Calculated properties

[DFT-LDA] Cu (Fm-3m, No. 225): longitudinal speed of sound = 5.33 km/s, transverse speed of sound = 2.58 km/s, Debye temperature = 382 K [experiment: longitudinal speed of sound 4759 m/s, or 4.759 km/s (fcc, bulk waves), transverse speed of sound 2325 m/s (298 K, annealed), Debye temperature 315 K (fcc, 298 K)]
[DFT (PBE)] K4Si23 (Pm-3n): longitudinal speed of sound = 7.63 km/s, transverse speed of sound = 4.64 km/s, Debye temperature = 557 K [experiment: Debye temperature 577 K (type-I clathrate)]
[DFT (PBE)] Co2Al5 (P63/mmc, No. 194): longitudinal speed of sound = 7.44 km/s, transverse speed of sound = 4.41 km/s, Debye temperature = 605 K [experiment: Debye temperature 601 K (single crystal, calorimetric, relaxation calorimetry)]
[DFT (PBEsol)] EuZn2P2 (P-3m1, No. 164): longitudinal speed of sound = 4.73 km/s, transverse speed of sound = 2.72 km/s, Debye temperature = 336 K
[PBE+D3] Na2Ti2As2O (I4/mmm, No. 139): longitudinal speed of sound = 5.50 km/s, transverse speed of sound = 3.12 km/s, Debye temperature = 388 K
[vdW-DF-cx] diamond-cubic Ge (Fd-3m): longitudinal speed of sound = 4.99 km/s, transverse speed of sound = 3.02 km/s, Debye temperature = 348 K [experiment: longitudinal speed of sound 5.41 km/s, transverse speed of sound 3.1 km/s (293 K), Debye temperature 374 K (pure)]
[rev-vdW-DF2] hcp Re (P63/mmc, No. 194): longitudinal speed of sound = 5.43 km/s, transverse speed of sound = 2.92 km/s, Debye temperature = 395 K [experiment: longitudinal speed of sound 5.36 km/s (298 K), transverse speed of sound 2.89 km/s (ultrasonic), Debye temperature 415 K (hcp)]
[DFT (PBEsol)] face-centered tetragonal In: longitudinal speed of sound = 2.75 km/s, transverse speed of sound = 1.06 km/s, Debye temperature = 119 K [experiment: longitudinal speed of sound 2.46 km/s (298 K), transverse speed of sound 0.74 km/s (293 K), Debye temperature 108 K (low-temperature value)]